DFT results

crystal	space group	system	functional	remark	result	observed
trigonal Sn5SiGe6	P3m1	under biaxial strain of -3% in the (0001) plane, other dimensions fixed	HSE06	-	N(E) within ~0.4 eV of EF 0.030 states/eV per atom	-
monoclinic Hf-Cd-Hg-Ga compound Hf3CdHg2Ga6	C2/m	under an applied pressure of 12 GPa	OFR2	-	N(E) within ~0.4 eV of EF 0.287 states/eV per atom	-
trigonal Ba-La-Fe-Co compound Ba3La6Fe2Co	P-31m	-	PBEsol	-	N(E) within ~0.4 eV of EF 1.121 states/eV per atom; Voigt–Reuss–Hill shear modulus 9.33 GPa; Young's modulus (Voigt–Reuss–Hill average) 24.55 GPa; elastic stiffness constant C11 46.11 GPa; elastic stiffness constant C12 18.01 GPa; elastic stiffness constant C13 12.63 GPa	-
monoclinic Pt-Au-Ag compound PtAuAg10	Cm	+1.6% [010] uniaxial strain	PBEsol	-	N(E) within ~0.4 eV of EF 0.296 states/eV per atom; elastic strain energy 2.122 meV/atom; σ (uniaxial, tension positive) 2.380 GPa	-
orthorhombic Fe-Al-Sn compound Fe14AlSn	Cmmm	biaxially strained by +1% in the (010) plane	r2SCAN	-	N(E) within ~0.4 eV of EF 0.651 states/eV per atom; electron spin polarization in an energy window around EF -48.59 %; highest spin moment of any atom 2.921 μB; elastic strain energy 2.123 meV/atom; average in-plane normal stress (+ tensile, − compressive) 2.691 GPa	-
Nb3GaC2	P63/mmc	-	PBEsol	-	N(E) within ~0.4 eV of EF 0.303 states/eV per atom; Voigt–Reuss–Hill shear modulus 143.3 GPa; Young's modulus (Voigt–Reuss–Hill average) 353.5 GPa; elastic stiffness constant C11 414.9 GPa; elastic stiffness constant C12 116.8 GPa; elastic stiffness constant C13 143.4 GPa	-
trigonal ZrMo3Se2Te6	P3m1	-	rev-vdW-DF2	-	N(E) within ~0.4 eV of EF 0.319 states/eV per atom	-
TaMo3Se8	Imm2	-	r²SCAN+rVV10	-	N(E) within ~0.4 eV of EF 0.302 states/eV per atom	-
tetragonal Np-Ga compound NpGa3	P4/mmm	-	PBEsol	not the ground state	N(E) within ~0.4 eV of EF 1.710 states/eV per atom; highest spin moment of any atom 3.318 μB	NpGa3 (Pm-3m): ordered moment 1.56 μB (polycrystal, for Np, 237Np Mössbauer hyperfine field)
Al6Se3S2	R-3m	-	LDA	-	N(E) within ~0.4 eV of EF 0.262 states/eV per atom	-
Zr3NbAl2C2	P-3m1	-	PBEsol	-	N(E) within ~0.4 eV of EF 0.425 states/eV per atom	-
monoclinic Nb-V-Pt compound Nb2V2Pt	Pm	Pm-type order, 55% pairs of dissimilar atoms	LDA	-	N(E) within ~0.4 eV of EF 1.164 states/eV per atom	-
Nb15In	Pm-3m	-	OFR2	-	N(E) within ~0.4 eV of EF 1.127 states/eV per atom	-
hexagonal Ga2AlN2Sb	P63mc	under an applied pressure of 1 GPa	HSE06+D3(BJ)	doubtful	N(E) within ~0.4 eV of EF 0.135 states/eV per atom	-
trigonal Ni-Cu-Al compound Ni2Cu4Al9	P-3m1	-	MS-PBEl	-	N(E) within ~0.4 eV of EF 0.232 states/eV per atom	-
monoclinic Sr2Mg2ZnHg3Si4	Cm	cell parameters taken from Sr2Mg2ZnCu3Si4	HSE06	-	N(E) within ~0.4 eV of EF 0.111 states/eV per atom	-
monoclinic La2PdPtIn2N2	P21/m	-	r2SCAN	-	N(E) within ~0.4 eV of EF 0.325 states/eV per atom	-
tetragonal Sn4Ta4TeSe3	I4mm	-	HSE06+D3(BJ)	-	N(E) within ~0.4 eV of EF 0.386 states/eV per atom	-
V9MoW	Cm	at 3 GPa	SG4	-	N(E) within ~0.4 eV of EF 1.341 states/eV per atom	-
hexagonal Pd-Ni compound Pd3Ni13	P-6m2	-	SOGGA	-	N(E) within ~0.4 eV of EF 1.582 states/eV per atom; electron spin polarization in an energy window around EF -63.61 %; highest spin moment of any atom 0.695 μB	-
monoclinic tungsten titanium tin selenide (WTiSn2Se8)	C2/m	biaxially strained by +0.5% in the (001) plane	r2SCAN	doubtful: the average over energy may be far from the value at the Fermi level itself, and can even change the other way	N(E) within ~0.4 eV of EF 0.457 states/eV per atom	-
monoclinic Ag4Ga4SeSTe6	Pm	cell parameters taken from In4Ga4SeSTe6	LDA	-	N(E) within ~0.4 eV of EF 0.321 states/eV per atom	-
orthorhombic Sc-Cu-Al-In compound Sc6Cu4AlIn	Pmmm	-	r2SCAN	-	N(E) within ~0.4 eV of EF 0.685 states/eV per atom; total energy with respect to the I4/mmm-ordered phase -1.630 meV/atom	-
tetragonal Ta-V-Pt compound Ta5VPt2	P-4m2	AFM, alternating (001) planes	PBEsol	-	N(E) within ~0.4 eV of EF 1.051 states/eV per atom; highest spin moment of any atom 0.002 μB; energy relative to the ferromagnetically initialized configuration 12.98 meV per V atom	-